{"formula": "MgTiO3", "sg": "R32", "case": "R32-type order, 12% pairs of dissimilar atoms", "xc": "LDA", "remark": "doubtful: it includes the strain energy of another functional's geometry", "ΔEf [eV per atom]": -3.12, "expt.": "MgTiO3 (R-3): formation enthalpy -1570 kJ/mol (298 K, Kubaschewski's thermochemical tables)"}
{"formula": "Zr2Ti2MoC4", "sg": "Cm", "case": "(001) biaxial strain, ε = -3%", "xc": "GGA-PBEsol", "mean density of states in a window of roughly ±0.2 eV centred on EF [states/eV per atom]": 0.447, "E_strain [meV per atom]": 36.01, "average of the two in-plane principal stresses (tension taken as positive) [GPa]": -16.30}